DFT results

As measured, Al0.25Ga0.75N (alloy, amorphous) has an optical gap of 4.1 eV (film, from transmission cutoff near 300 nm, UV-visible transmission). According to optB88-vdW, Ga3AlN4 (P-43m) (+1% uniaxial strain along [111], other dimensions held) has a theoretical Eg of 2.3 eV.
According to HSE06, TiSi2O6 (C2) (at 2.5 GPa) has a theoretical Eg of 6.1 eV.
At the PBE+D3(BJ) level, Bi2Al4O9 (Pbam) shows a theoretical Eg of 2.7 eV.
In experiments on ZnSe0.5Te0.5 (alloy, F-43m), the band gap is 2.3 eV. According to r2SCAN, ordered ZnSe0.5Te0.5 (Pmn2_1, #31) (Pm-type order, 50% pairs of dissimilar atoms) has a theoretical Eg of 1.4 eV.
At the PBE level, YInN2 (P4/mmm, #123) (uniaxially strained by +1% along [110]) shows a theoretical Eg of 0.0 eV.
At the PBE0@PBE level, ordered SnS0.5Se1.5 (P-3m1, #164) (-1.5% equibiaxial strain in (0001)) shows a theoretical Eg of 1.7 eV.
According to PBE, Pb6TeS2Se3 (Cm, #8) has a theoretical Eg of 0.4 eV.
According to HSE06, TiWO5 (C2, #5) has a theoretical Eg of 3.4 eV.
According to PBE0@PBE, AuLi5Cl6 (R3, #146) (uniaxially strained by +2.4% along [0001]) has a theoretical Eg of 4.8 eV.
According to PBE0, SrAl2TiO6 (R32, #155) (under 3 GPa pressure) has a theoretical Eg of 3.8 eV.
According to PBE0@PBE, YLuAl2O6 (P-3m1, #164) has a theoretical Eg of 6.2 eV.
According to rev-vdW-DF2, AlPS4 (I222, #23) has a theoretical Eg of 2.2 eV.
Measurements on SnS1.25Se0.75 (alloy, P-3m1) find an optical gap of 1.71 eV (300 K, piezoreflectance). At the HSE06@PBE level, ordered SnS1.25Se0.75 (Cm, #8) (Cm-type order, 33% pairs of dissimilar atoms) shows a theoretical Eg of 1.3 eV.
At the LDA level, Sc2Ge2Te5 (P-3m1, #164) (-1% equibiaxial strain in (0001)) shows a theoretical Eg of 0.6 eV.
Experimentally, SnO2 (tetragonal, P42/mnm) has a band gap of 3.6 eV. At the TPSS level, fluorite-type SnO2 shows a theoretical Eg of 0.6 eV.
According to LDA, Pb4SSe2Te (R3m, #160) has a theoretical Eg of 0.4 eV.